Calculated properties

crystal	space group	case	method	V/N [A^3/atom]	experiment
wurtzite-derived Mg<sub>2</sub>N<sub>3</sub>P	-	under biaxial strain of +2.4% in the (100) plane	DFT-HSE06	11	unstrained Mg2N3P (Cmc21): volume = 10.87 Å³/atom (diffraction)
O<sub>9</sub>Pb<sub>3</sub>SrTa<sub>2</sub>	No. 164	-	DFT-r2SCAN	16	-
AgNi<sub>2</sub>Sn	No. 38	-	DFT-PBEsol	14	-
AgLaO<sub>4</sub>Ti	No. 129	P = 12 GPa	PET-OMAD-S (machine-learned potential)	12	AgLaO4Ti (P4/nmm) at ambient pressure: volume = 13.31 Å³/atom (diffraction)
Ag<sub>2</sub>Cu<sub>2</sub>Pt<sub>3</sub>	No. 12	-	DFT-HSE06	15	-
AlOSc<sub>3</sub>	No. 221	under biaxial strain of -1.5% in the (111) plane	r2SCAN-L	16	-
MoSe<sub>4</sub>Sr	No. 141	-	optB88-vdW	33	-
PbMgSe2	Pmmn	-	vdW-DF3-opt2	29	-
InPd<sub>3</sub>	No. 221	-	r2SCAN-L	16	-
Cd4Hg2SeTe5	Cm	at 1 GPa	DFT-HSE06	34	-
C<sub>4</sub>H<sub>4</sub>GaI<sub>3</sub>N<sub>2</sub>	No. 2	under biaxial strain of -3.6% in the (010) plane	rVV10	18	unstrained C4H4GaI3N2 (P-1): volume = 19.56 Å³/atom (123 K, diffraction)
AgAu<sub>4</sub>Cu<sub>3</sub>Hf<sub>4</sub>Mg<sub>4</sub>	No. 215	-	DFT-r2SCAN	17	-